Within r2SCAN meta-GGA, ZrZnInAl (Pmmm) (remark: metallic, and in good metals electrons carry most of the heat) is found to have an electronic thermal conductivity by Wiedemann Franz at 300 K of 95 W/(m K), a bulk over shear modulus of 1.48, a longitudinal sound speed of 5.40 km/s, a transverse sound speed of 3.22 km/s, a mean sound speed of 3.56 km/s, a Debye temperature of 402 K and a minimum lattice thermal conductivity of 0.95 W/(m K). Within r2SCAN meta-GGA, FeIr₃ (Pm3̄m) (remark: metallic, and in good metals electrons carry most of the heat) is found to have an electronic thermal conductivity by Wiedemann Franz at 300 K (PBEsol) of 37 W/(m K), a bulk over shear modulus of 1.89, a longitudinal sound speed of 5.24 km/s, a transverse sound speed of 2.92 km/s, a mean sound speed of 3.25 km/s, a Debye temperature of 404 K and a minimum lattice thermal conductivity of 1.1 W/(m K). Within r2SCAN meta-GGA, La₂Pd₂In (P4/mbm) (remark: metallic, and in good metals electrons carry most of the heat) is found to have an electronic thermal conductivity by Wiedemann Franz at 300 K of 13 W/(m K), a bulk over shear modulus of 2.73, a longitudinal sound speed of 3.72 km/s, a transverse sound speed of 1.85 km/s, a mean sound speed of 2.07 km/s, a Debye temperature of 211 K and a minimum lattice thermal conductivity of 0.48 W/(m K). Experimentally, YRu3B2 (P6/mmm) has a Debye temperature of 420 K (polycrystal, calorimetric, low-temperature heat capacity). YRu3B2 (P6/mmm) was studied in r2SCAN meta-GGA (remark: metallic, and in good metals electrons carry most of the heat), where its electronic thermal conductivity by Wiedemann Franz at 300 K equals 20 W/(m K), its bulk over shear modulus equals 2.12, its longitudinal sound speed equals 6.63 km/s, its transverse sound speed equals 3.57 km/s, its mean sound speed equals 3.98 km/s, its Debye temperature equals 503 K and its minimum lattice thermal conductivity equals 1.4 W/(m K). Within r2SCAN meta-GGA, SrPd₂SnSi (P4/nmm) (remark: metallic, and in good metals electrons carry most of the heat) is found to have an electronic thermal conductivity by Wiedemann Franz at 300 K of 22 W/(m K), a bulk over shear modulus of 2.74, a longitudinal sound speed of 4.39 km/s, a transverse sound speed of 2.17 km/s, a mean sound speed of 2.44 km/s, a Debye temperature of 265 K and a minimum lattice thermal conductivity of 0.65 W/(m K). Within r2SCAN meta-GGA, NiCo2S4 (Fd-3m) (remark: metallic, and in good metals electrons carry most of the heat) is found to have an electronic thermal conductivity by Wiedemann Franz at 300 K of 16 W/(m K), a bulk over shear modulus of 2.27, a longitudinal sound speed of 6.51 km/s, a transverse sound speed of 3.43 km/s, a mean sound speed of 3.84 km/s, a Debye temperature of 470 K and a minimum lattice thermal conductivity of 1.3 W/(m K). Within r2SCAN meta-GGA, TiCoSi (P6̄2m) (remark: metallic, and in good metals electrons carry most of the heat) is found to have an electronic thermal conductivity by Wiedemann Franz at 300 K (PBEsol) of 7.5 W/(m K), a bulk over shear modulus of 1.82, a longitudinal sound speed of 7.37 km/s, a transverse sound speed of 4.15 km/s, a mean sound speed of 4.62 km/s, a Debye temperature of 587 K and a minimum lattice thermal conductivity of 1.6 W/(m K). ScNiAl (P6̄2m) was studied in r2SCAN meta-GGA (remark: metallic, and in good metals electrons carry most of the heat), where its electronic thermal conductivity by Wiedemann Franz at 300 K equals 20 W/(m K), its bulk over shear modulus equals 3.68, its longitudinal sound speed equals 5.89 km/s, its transverse sound speed equals 2.63 km/s, its mean sound speed equals 2.97 km/s, its Debye temperature equals 352 K and its minimum lattice thermal conductivity equals 0.99 W/(m K). Heusler MgNi₂In (Fm3̄m) was studied in r2SCAN meta-GGA (remark: metallic, and in good metals electrons carry most of the heat), where its electronic thermal conductivity by Wiedemann Franz at 300 K equals 120 W/(m K), its bulk over shear modulus equals 2.79, its longitudinal sound speed equals 4.92 km/s, its transverse sound speed equals 2.42 km/s, its mean sound speed equals 2.72 km/s, its Debye temperature equals 333 K and its minimum lattice thermal conductivity equals 0.92 W/(m K). SrZn₂Al₂ (P4/mmm) was studied in r2SCAN meta-GGA (remark: metallic, and in good metals electrons carry most of the heat), where its electronic thermal conductivity by Wiedemann Franz at 300 K equals 64 W/(m K), its bulk over shear modulus equals 1.22, its longitudinal sound speed equals 5.43 km/s, its transverse sound speed equals 3.40 km/s, its mean sound speed equals 3.75 km/s, its Debye temperature equals 408 K and its minimum lattice thermal conductivity equals 0.91 W/(m K). Within r2SCAN meta-GGA, TaWIr6 (P-6m2) (remark: metallic, and in good metals electrons carry most of the heat) is found to have an electronic thermal conductivity by Wiedemann Franz at 300 K of 50 W/(m K), a bulk over shear modulus of 1.75, a longitudinal sound speed of 5.47 km/s, a transverse sound speed of 3.12 km/s, a mean sound speed of 3.47 km/s, a Debye temperature of 422 K and a minimum lattice thermal conductivity of 1.1 W/(m K). CaScTiPt₂ (I4̄m2) was studied in r2SCAN meta-GGA (remark: metallic, and in good metals electrons carry most of the heat), where its electronic thermal conductivity by Wiedemann Franz at 300 K equals 15 W/(m K), its bulk over shear modulus equals 3.61, its longitudinal sound speed equals 4.22 km/s, its transverse sound speed equals 1.90 km/s, its mean sound speed equals 2.14 km/s, its Debye temperature equals 230 K and its minimum lattice thermal conductivity equals 0.58 W/(m K).